Calculated properties

DFT (PBE) gives VWSi4 [Cmmm] a density of states within about 0.2 eV of the Fermi level of 0.325 states/eV per atom.
DFT-LDA gives Hg2STe [No. 160] (+1.5% uniaxial deformation along [11-20]) a density of states within about 0.2 eV of the Fermi level of 0.071 states/eV per atom, an energy relative to the unstrained cell of 0.718 meV/atom and a uniaxial stress, positive in tension of 0.602 GPa.
DFT (PBE) gives EuZnS2 [No. 166] (remark: doubtful) a density of states within about 0.2 eV of the Fermi level of 0.336 states/eV per atom and a spin polarisation near the Fermi level of 95.06 %.
DFT (PBE) gives L10 AuNi a density of states within about 0.2 eV of the Fermi level of 1.315 states/eV per atom, a spin polarisation near the Fermi level of -66.71 %, a shear modulus (Hill average) of 29.54 GPa, a Young's modulus (Hill average) of 83.48 GPa, an elastic constant C11 of 172.8 GPa and an elastic constant C12 of 151.4 GPa. Experimentally, AuNi (alloy, Fm-3m) has a Young's modulus of 101 GPa (compression test).
DFT (PBE) predicts that Ta3Nb2C5 [No. 12] ((001) in-plane biaxial strain of +2.4%) has a density of states within about 0.2 eV of the Fermi level of 0.346 states/eV per atom, an energy relative to the unstrained cell of 25.90 meV/atom and a mean in-plane stress, positive in tension of 14.79 GPa.
vdW-DF-cx gives Ag2AuSn [No. 156] a density of states within about 0.2 eV of the Fermi level of 0.293 states/eV per atom and a mean Fermi velocity of 11.62 10⁵ m/s.
DFT-LDA predicts that Na2AuAlCl6 [No. 123] (remark: doubtful) has a density of states within about 0.2 eV of the Fermi level of 0.060 states/eV per atom.
r2SCAN meta-GGA gives an atomically thin sheet of HfSiTe (remark: doubtful) a density of states within about 0.2 eV of the Fermi level of 0.285 states/eV per atom.
DFT (PBE) gives ZrWTe8 [No. 89] a density of states within about 0.2 eV of the Fermi level of 0.282 states/eV per atom.
DFT (PBE) gives GaAlBi2 [No. 156] (-3% uniaxial deformation along [0001]) a density of states within about 0.2 eV of the Fermi level of 0.053 states/eV per atom, an energy relative to the unstrained cell of 7.069 meV/atom and a uniaxial stress, positive in tension of -2.250 GPa.
revPBE predicts that Ir2Au2Ga3Al3 [Pm] has a density of states within about 0.2 eV of the Fermi level of 0.208 states/eV per atom.
DFT (PBEsol) gives Mg3GaN [No. 221] a density of states within about 0.2 eV of the Fermi level of 0.302 states/eV per atom, a shear modulus (Hill average) of 54.61 GPa, a Young's modulus (Hill average) of 132.7 GPa, an elastic constant C11 of 135.3 GPa, an elastic constant C12 of 48.79 GPa and an elastic constant C44 of 63.84 GPa.
DFT (PBEsol) predicts that ZrTi2Nb2N5 [No. 160] (-3.6% uniaxial deformation along [0001]) (remark: doubtful: the k-mesh, or the interpolation on it, may be too coarse) has a density of states within about 0.2 eV of the Fermi level of 0.410 states/eV per atom.
SCAN gives FeCoGa2 [P4/mmm] (on the lattice of FePtGa2) a density of states within about 0.2 eV of the Fermi level of 0.684 states/eV per atom, a mean Fermi velocity of 3.565 10⁵ m/s, a spin polarisation near the Fermi level of -51.44 % and a largest spin moment on one atom of 2.537 μB.
DFT (PBEsol) gives fcc Cu a density of states within about 0.2 eV of the Fermi level of 0.299 states/eV per atom and a mean Fermi velocity of 10.87 10⁵ m/s.
RPBE gives AgInSe2 [P4/nmm] (+1.5% biaxial strain in the (001) plane) a density of states within about 0.2 eV of the Fermi level of 0.300 states/eV per atom.
DFT (PBEsol) predicts that MoCu [No. 166] has a density of states within about 0.2 eV of the Fermi level of 0.722 states/eV per atom and a mean Fermi velocity of 5.861 10⁵ m/s.
TPSS predicts that WC-type NbN (-1% uniaxial deformation along [0001]) has a density of states within about 0.2 eV of the Fermi level of 0.113 states/eV per atom.
DFT (PBE) gives HfMoCN [P3m1] (-3% biaxial strain in the (0001) plane, other dimensions held) a density of states within about 0.2 eV of the Fermi level of 0.333 states/eV per atom and a mean Fermi velocity of 3.746 10⁵ m/s.
optB88-vdW gives PtMoS4 [No. 164] (at the lattice parameters of PtMoSe4) (remark: doubtful) a density of states within about 0.2 eV of the Fermi level of 0.352 states/eV per atom.
LAK predicts that FePtPd [Imm2] has a density of states within about 0.2 eV of the Fermi level of 0.497 states/eV per atom, a mean Fermi velocity of 5.289 10⁵ m/s, a spin polarisation near the Fermi level of -52.67 % and a largest spin moment on one atom of 3.426 μB.
PBE+U gives rutile NbO2 a density of states within about 0.2 eV of the Fermi level of 0.542 states/eV per atom.
PBE+D3(BJ) gives CdAsTe3 [No. 12] (remark: doubtful) a density of states within about 0.2 eV of the Fermi level of 0.223 states/eV per atom.
DFT (PBEsol) gives Na6ZnSn2 [C2/m] (+3.6% biaxial strain in the (010) plane) a density of states within about 0.2 eV of the Fermi level of 0.144 states/eV per atom, an energy relative to the unstrained cell of 7.671 meV/atom and a mean in-plane stress, positive in tension of 1.244 GPa.